According to GLLB-SC, a 2D sheet of CaSnF$_{2}$I$_{2}$ (P4mm, #99) (2-layer slab) has a calculated direct band gap of 3.283 eV. Measurements on bulk LiGaTe2 (chalcopyrite, I-42d) find a band gap of 2.41 eV (single crystal, 298 K). At the optB86b-vdW level, the (11-20) surface of LiGaTe2 (R3m) (8.7 Å film) shows a calculated direct band gap of 1.031 eV. As measured, GaAlO3 (alloy, R-3c) has a band gap of 6.45 eV (film, XPS energy-loss onset). According to DFT-PBE, GaAlO$_{3}$ (R$\bar{3}$, #148) has a calculated direct band gap of 4.215 eV. Measurements on Bi2S3 (Pnma) find a smallest direct gap of 1.7 eV (electrodeposited film). According to HSE06@PBE, orthorhombic Bi$_{2}$S$_{3}$ has a calculated direct band gap of 1.849 eV. According to DFT (LDA), ordered In$_{0.5}$Ga$_{0.5}$S (R3m, #160) has a calculated direct band gap of 0.814 eV. According to PBE+D3(BJ), a 2D sheet of ordered Hf$_{0.5}$Zr$_{0.5}$Se$_{2}$ (C2/m, #12) (2-layer slab) has a calculated direct band gap of 0.313 eV. According to DFT-HSE06, a 2D sheet of ThTe$_{3}$ (P2$_{1}$/m, #11) (thickness 1 layer) has a calculated direct band gap of 1.640 eV. According to DFT-PBE, ordered Sc$_{0.5}$Al$_{0.5}$N (C2/m, #12) has a calculated direct band gap of 1.340 eV. According to HSE06@PBE, the (010) face of ordered Al$_{0.5}$Ga$_{0.5}$As (Cm, #8) (4.0 Å thick film) has a calculated direct band gap of 2.627 eV. According to DFT-r2SCAN, the (11$\bar{2}$0) face of AlCu$_{2}$InO$_{4}$ (P$\bar{3}$m1, #164) (4.7 Å thick film) has a calculated direct band gap of 0.559 eV. In the lab, ZrO2 (monoclinic, P21/c) shows a smallest direct gap of 5.3 eV (electron energy loss spectroscopy). According to HSE06@PBE, ZrO2 (Pca21) has a calculated direct band gap of 6.024 eV. At the DFT-HSE06 level, SrMg$_{2}$Bi$_{2}$ (P$\bar{3}$m1, #164) shows a calculated direct band gap of 1.120 eV. According to DFT-HSE06, a 2D sheet of Au$_{2}$SO$_{4}$ (Fddd, #70) (thickness 1 layer) has a calculated direct band gap of 3.536 eV. According to PBEsol+D3(BJ), the (100) face of ordered Sn$_{0.5}$Ge$_{0.5}$O$_{2}$ (Pmn2$_{1}$, #31) (9.3 Å thick film) has a calculated direct band gap of 0.164 eV. Measurements on bulk SiO2 (P42/mnm) find an optical gap of 8.75 eV (single crystal, 290 K, optical absorption threshold). At the PBE+D3(BJ) level, the (100) surface of α-cristobalite SiO2 (P41212) (7.5 Å film) shows a calculated direct band gap of 5.713 eV. At the PBE+D3 level, the (11$\bar{2}$0) face of InGaAsSb (P3m1, #156) (6.4 Å thick film) shows a calculated direct band gap of 0.817 eV. According to DFT-PBE, the (11$\bar{2}$0) face of ordered Mg$_{0.5}$Cd$_{0.5}$Se (P3m1, #156) (4.3 Å thick film) has a calculated direct band gap of 2.582 eV. Measurements on bulk NaF (Fm-3m) find a band gap of 11.5 eV (approximate). At the HSE06@PBE level, the (001) face of rock-salt NaF (Fm$\bar{3}$m, #225) (4.5 Å thick film) shows a calculated direct band gap of 7.692 eV. According to HSE06@PBE, GaAlS$_{3}$ (Cm, #8) has a calculated direct band gap of 2.366 eV. At the DFT-PBE level, the (11$\bar{2}$0) face of K$_{2}$HCl (R$\bar{3}$m, #166) (8.6 Å thick film) shows a calculated direct band gap of 2.991 eV. At the DFT-HSE06 level, the (110) surface of LiAlH4 (P-43m) (5.7 Å film) shows a calculated direct band gap of 6.037 eV. According to HSE06@PBE, the (100) face of KMgAs (P4/nmm, #129) (11.4 Å thick film) has a calculated direct band gap of 1.491 eV. At the DFT-HSE06 level, the (11$\bar{2}$0) face of O3-NaCoO$_{2}$ (10.1 Å thick film) shows a calculated direct band gap of 2.600 eV. Measurements on bulk HfO2 (phase not stated) find a smallest direct gap of 5.9 eV. At the DFT-HSE06 level, the (001) surface of rutile HfO2 (P42/mnm) (9.6 Å film) shows a calculated direct band gap of 5.420 eV.